Calculated properties

| formula | symmetry | system | theory | remark | result | measured |
|---|---|---|---|---|---|---|
| C-type AlO9P3 | No. 9 | - | r2SCAN, of the electrons alone, at long wavelengths | - | birefringence 0.013; refractive index 1.593 | AlO9P3 (I-43d): refractive index 1.545 (powder, at 589 nm, grain immersion) |
| AgGaSe4Zn2 | No. 121 | bands: hse06, direction: fastest, kelvin: 300, field: 100, length: 50, height: 0.9 | ensemble Monte Carlo (on r2SCAN's valleys corrected by HSE06, with an input set by hand) | with an input chosen by hand | peak drift velocity vp of electrons 1.75 10⁷ cm/s; field E at which electron vd reaches 90% of v_max 17 kV/cm; electric field at peak electron drift velocity 22 kV/cm; relative decrease in electron velocity between the peak-velocity field and twice that field 39 %; electron drift velocity vd at E = 100 kV/cm 0.59 10⁷ cm/s; electron ⟨E⟩ at 100 kV/cm 0.829 eV | - |
| GaKSb4 | No. 62 | temperature: 600, carriers: electrons, doping: 19 | r2SCAN's bands with HSE06's correction to the gap (with spin-orbit coupling) | - | computed band gap with SOC 0.69 eV | - |
| Ti3Nb2B6 | Cmmm | - | r²SCAN | - | mass density 5.77 g/cm^3; decomposition energy (negative if stable) 0 meV atom⁻¹; E_coh 6.75 eV/atom; density of states at the Fermi level 0.30 per eV per atom | - |
| spinel GeNi2O4 | - | - | r2SCAN+U with the gap of HSE06, with independent particles | - | extinction coefficient κ of the film at a wavelength of 365 nm 0.00; 365 nm refractive index (RI) of the film 2.11 | - |
| (110)-oriented Cd2InLiTe4 surface | No. 121 | - | r2SCAN+rVV10 | - | surface energy σ 0.40 J/m² | - |
| Ga2CrTe4 | P-3m1 | - | r²SCAN | - | heat of formation -0.40 eV/atom | - |
| C3N6Sm2 | No. 12 | - | r²SCAN | - | r2SCAN high-frequency relative permittivity 4.25 | - |